According to SevenNet-l3i5 (machine-learned potential), NbReP (niobium rhenium phosphide) (Pnma) has a lowest optical phonon frequency at Γ (imaginary shown as negative) of 78.40 cm^-1.
At the PET-MAD-S 1.6 (machine-learned potential) level, Cs$_{2}$ZrWCl$_{6}$ (cesium zirconium tungsten chloride) (P-3m1) shows a lowest optical phonon frequency at Γ (imaginary shown as negative) of -140.0 cm^-1.
At the DFT-PBE level, Mg7Mn (Fm-3m) (remark: not the ground state) shows a lowest optical phonon frequency at Γ (imaginary shown as negative) of 106.4 cm^-1.
At the DFT-PBEsol level, Mn$_{2}$SeTe (P-4m2) (fixed Cd$_{2}$SeTe cell) shows a lowest optical phonon frequency at Γ (imaginary shown as negative) of 69.59 cm^-1.
According to PET-MAD-S 1.6 (machine-learned potential), SeMoO$_{6}$ (P4/mmm) has a lowest optical phonon frequency at Γ (imaginary shown as negative) of -267.7 cm^-1.
At the DFT-r2SCAN level, wurtzite InSb (P63mc) shows a lowest optical phonon frequency at Γ (imaginary shown as negative) of 32.16 cm^-1.
According to PBEsol+D3(BJ), In$_{2}$SeS (R3m) has a lowest optical phonon frequency at Γ (imaginary shown as negative) of 41.55 cm^-1.
At the optB88-vdW level, InGaS2 (P-6m2) (+4.5% biaxial strain in the (0001) plane, other dimensions held) shows a lowest optical phonon frequency at Γ (imaginary shown as negative) of 31.77 cm^-1.
At the DFT-PBEsol level, calcium titanium trioxide (CaTiO$_{3}$) (R3m) shows a lowest optical phonon frequency at Γ (imaginary shown as negative) of 18.27 cm^-1, a relative permittivity ε$_{r}$ (electronic contribution, averaged over directions) of 5.802, a zero-frequency electronic refractive index (directional average) of 2.409 and a signed birefringence (n$_{ε}$ − n$_{ω}$) of -0.080. When CaTiO3 (Pnma) is measured, the electronic permittivity is 5.7 (single crystal, infrared reflectivity fit). When CaTiO3 (perovskite, optically isometric) is measured, the refractive index is 2.38 (at 589 nm, stabilised by a few per cent calcium aluminate in solid solution). When CaTiO3 (perovskite, orthorhombic, Pnma) is measured, the size of the birefringence is 0.002 (single crystal, at 589 nm).
According to DFT-r2SCAN, yttrium trialuminide (YAl$_{3}$) (Fm-3m) has a lowest optical phonon frequency at Γ (imaginary shown as negative) of 158.3 cm^-1.
At the DFT-PBE level, Li$_{2}$ZnCdP$_{2}$ (lithium zinc cadmium phosphide) (P-4m2) (uniaxial strain ε = -1% along [100]) shows a lowest optical phonon frequency at Γ (imaginary shown as negative) of 85.73 cm^-1.
At the DFT-PBE level, LaRu$_{3}$Si$_{2}$ (lanthanum ruthenium silicide) (P6/mmm) (uniaxial strain ε = -3% along [0001]) shows a lowest optical phonon frequency at Γ (imaginary shown as negative) of 55.90 cm^-1.